At the PBE+U level, Co2InVO6 (space group Cmcm) shows a magnetic moment of 0.00 Bohr magnetons per atom.
At the GFN1-xTB (tight binding) level, LiMo3Se6 (space group P-3m1) (remark: doubtful: it relaxed to a cell whose proportions differ from the given one's by over 8%) shows an atomic volume of 18.6 Å³ per atom.
According to DFT (r2SCAN), Ti₂ZrO₆ (space group C222, #21) has a calculated band gap of 4.07 eV.
According to PBE+D3(BJ), PtCdBr₆ (space group R3̄m, #166) has a density ρ of 4.782 g cm⁻³, a mean nearest-neighbor separation of 2.537 Å, an a of 11.71 Å, a c-axis length of 6.908 Å and an average distance from the Br site to its first coordination shell of 2.499 Å.
In experiments on Cu2MnSnS4 (I-42m), the ordered moment is 4.28 μB (for Mn, at 2 K, by neutron diffraction, on a single crystal). According to DFT-PBEsol, stannite Cu2MnSnS4 (space group I-42m) (+0.75% biaxial strain in the (001) plane) has a DOS near EF (about ±0.2 eV) of 0.164 states/eV per atom, a spin polarisation in the vicinity of the Fermi level of 26.42 %, a maximum atom-resolved spin moment of 3.781 μ_B, an energy difference ΔE with respect to the unstrained lattice of 0.541 meV per atom and a mean in-plane stress (negative in compression) of 0.585 GPa.
At the DFT-PBE level, Al₂ScIn₃N₆ (space group P31m, #157) (-1.6% uniaxial strain along [11-20]) shows an average electron effective mass of 0.19 m_0.
At the AM05 level, ordered Ga₀.₅Al₀.₅As (space group P3m1, #156) (+2% biaxial strain in the (0001) plane) (remark: without LO-TO splitting) shows an ω_max(Γ) of 345 1/cm.
At the DFT (LDA) level, NiCoFe (space group Imm2, #44) (+2% biaxial strain in the (001) plane) shows a DOS near EF (about ±0.2 eV) of 1.263 states/eV per atom, an average Fermi velocity of 2.321 10⁵ m/s, a spin polarisation in the vicinity of the Fermi level of -71.89 % and a maximum atom-resolved spin moment of 2.548 μ_B.
At the optB86b-vdW level, L10 VPt shows a DOS near EF (about ±0.4 eV) of 0.853 states/eV per atom.
At the EAM (force field) level, Al₅W (space group P6₃22, #182) shows an atomic volume of 16.9 Å³ per atom.
According to SCAN, MnS (space group I4̄m2, #119) has a magnetic moment of 0.00 Bohr magnetons per atom.
At the DFT-PBE level, HfTiSr₂O₆ (space group Fm3̄m, #225) (remark: doubtful: it includes the strain energy of another functional's geometry) shows an E_f of -3.44 eV per atom.
According to DFT-PBEsol, Al₂GaSb₃ (space group Imm2, #44) (remark: doubtful) has an εs of 15.3.
According to PBE+D3(BJ), WZrSe₂Te₂ (space group P2/m, #10) has a mean distance between the tungsten site and the 6 closest atoms of 2.702 Å.
At the DFT-PBEsol level, ZrSiGe2 (space group P3m1) shows a DOS near EF (about ±0.2 eV) of 0.712 states/eV per atom.
According to DFT-PBE, Mg2PBr (space group R-3m) has a calculated smallest valence-to-conduction band gap at the same k-point of 1.394 eV.